| compound | symmetry | method | result | measured |
|---|---|---|---|---|
| Ra3ThHg4 | P4/mmm | anisotropic Eliashberg theory in PBEsol | critical temperature within the anisotropic Migdal–Eliashberg formalism 0.4 K | - |
| NbCdBa₂O₆ | Fm-3m | G₀W₀@r2SCAN | G0W0 band narrowing at the Fermi level (r2SCAN starting point) 0.00 %; occupied quasiparticle bandwidth from one-shot GW on r2SCAN 5.32 eV; G0W0 quasiparticle weight at the Fermi level (r2SCAN starting point) 0.53 | - |
| ScIrS3 | Pnma | DFT (r2SCAN) | calculated E_g 0.96 eV | - |
| baddeleyite-type TiO2 | P21/c | r2SCANh | calculated E_g 3.59 eV | TiO2 (anatase, I41/amd): band gap = 3.2 eV |
| V₂P₂O₇ | C2/m | r2SCAN+U | highest magnetic moment on any atom 2.27 Bohr magnetons; net magnetization 0.00 T; energy gain of the FM state over the most stable alternative spin configuration -25 meV per magnetic atom | - |
| SnMnSiO₆ | P312 | r2SCAN+U | formation energy -2.26 eV per atom | - |
| CaC2-type yttrium dicarbide | - | r2SCAN, at 300 K with vibrations | mean atomic volume at room temperature (r²SCAN, lattice vibrations included) 14.11 Å³ per atom | volume = 13.95 Å³/atom (diffraction) |
| In₇Se₂S₇ | P-3m1 | r2SCAN+rVV10 | shear modulus G 16 GPa; elastic modulus (E) 41 GPa | - |